Crystal & Space group & System & Method & Remark & Result & measured \\
\hline
In$_{2}$S$_{3}$ & Cc, #9 & magnesium dopant on an indium site (4-fold site), x_Mg = 25% & DFT-PBEsol & - & cell length a 11.70 Å; unit cell dimension b 6.841 Å; length of lattice vector c 7.798 Å; average bond length at the dopant site (4 nearest neighbors) 2.453 Å; volume change per atom 1.031 % & - \\
AlGaInPSb$_{2}$ & C222$_{1}$, #20 & (110) face, t$_{film}$ = 5.7 Å & DFT-PBEsol & - & calculated smallest valence-to-conduction band gap at the same k-point 0.873 eV & - \\
Hf3CoNiSi3 & Cmc21 & - & DFT-PBEsol & - & enthalpy of formation -0.93 eV/atom & - \\
CdCl$_{4}$Zn & C2/m, #12 & - & MACE-MPA-0+D3(BJ) (machine-learned potential) & - & polycrystalline shear modulus in the Voigt-Reuss-Hill approximation 11.55 GPa; E$_{VRH}$ 29.76 GPa & - \\
CuGa$_{2}$InO$_{4}$ & P$\bar{6}$m2, #187 & - & AM05 & - & calculated energy gap between occupied and unoccupied states 0.000 eV & - \\
Ge4S2SeTe & Pm & - & rVV10 & - & average volume per atom 25.0 Å^3/atom & - \\
Al$_{4}$Ti & - & (001)-oriented film, film thickness ~10 Å, {310}-oriented with respect to the parent cubic axes, Ni in place of the outermost Al & PBE+rVV10L & - & electron work function 4.67 eV & - \\
CoNi$_{3}$Si$_{8}$ & Pmmm, #47 & neutral nickel monovacancy (site 2 of 2), 24-site supercell & DFT (LDA) & - & mean outward relaxation of the nearest neighbours around the defect -0.117 Å; max. displacement of host atoms 0.139 Å & - \\
InGaAl2O6 & R3 & Pb substituting for In, 1 in 4 & DFT-PBEsol & - & total magnetic moment per cell 0.926 μ_B; largest atomic spin magnetic moment 0.204 μ_B & - \\
tetragonal O$_{2}$Zr & - & - & DFT (LDA) & - & average volume per atom 10.8 Å^3/atom & volume 11.16 Å³/atom (diffraction) \\
CGe$_{3}$Si$_{7}$Sn$_{3}$ & Cm, #8 & - & SCAN & doubtful: it includes the strain energy of another functional's geometry & enthalpy of formation 0.22 eV/atom & - \\
BRbSe$_{3}$ & P2$_{1}$/c, #14 & - & SevenNet-l3i5 (machine-learned potential) & - & average volume per atom 29.2 Å^3/atom & volume 26.77 Å³/atom (diffraction) \\
monoclinic GeP & C2/m, #12 & - & DFT-r2SCAN & - & calculated band gap 0.69 eV & band gap 0.9 eV \\
Br$_{3}$Cs$_{2}$I$_{3}$Sn & Fmm2, #42 & - & PBE+D3(BJ) & - & calculated largest eigenvalue gap in the neighborhood of the Fermi level 2.404 eV; calculated energy gap between occupied and unoccupied states 0.486 eV & Br3Cs2I3Sn (cubic, Fm-3m): band gap 1.43 eV \\
Al2CS & R3m & (11-20) surface, 5.2 Å film & DFT-PBEsol & - & ionization potential 4.47 eV & - \\
InN$_{2}$Sc & P4/mmm, #123 & (110) face, t$_{film}$ = 11.5 Å & MACE-MPA-0 (machine-learned potential) & - & surface energy γ 0.99 J m⁻² & - \\
Cu$_{2}$O$_{3}$Sr & Pmmn, #59 & (100) face, t$_{film}$ = 9.9 Å & DFT-r2SCAN & - & electron work function 4.24 eV & - \\
rhombohedral Sb & R$\bar{3}$m, #166 & (0001) face, t$_{film}$ = 14.7 Å & DFT-PBEsol & - & surface energy γ 0.29 J m⁻² & - \\
NiSi$_{2}$Zr & Pmn2$_{1}$, #31 & (100) face, t$_{film}$ = 5.8 Å & MACE-MPA-0 (machine-learned potential) & - & surface energy γ 1.57 J m⁻² & - \\
zinc-blende BP & F-43m & (110) surface, 8.0 Å film & PBEsol+D3(BJ) & - & surface energy γ 2.68 J m⁻² & - \\
SeTe$_{5}$Zn$_{6}$ & P3m1, #156 & neutral tellurium monovacancy (site 1 of 5), pure-element reservoirs, 36-atom supercell & PET-OMat-S+D3(BJ) (machine-learned potential) & - & formation energy E$_{f}$ 3.11 eV & - \\
Mo & - & (111) film, about 8 Å thick, with W for the outermost Mo & AM05 & - & near-Fermi-level density of states (DOS, window half-width ≈ 0.2 eV) 0.658 states/eV per atom & - \\
ilmenite-type O$_{3}$TiZn & R$\bar{3}$, #148 & antimony dopant on a titanium site, substituted fraction x = 1/8 & DFT-r2SCAN & - & total magnetic moment per cell 1 μ_B; largest atomic spin magnetic moment 0.157 μ_B & - \\
Al$_{2}$Ca$_{3}$Ge$_{2}$ & Immm, #71 & neutral calcium monovacancy (7-fold site), pure-element reservoirs, 35-atom supercell & PET-OMat-S (machine-learned potential) & - & formation energy E$_{f}$ 2.06 eV & - \\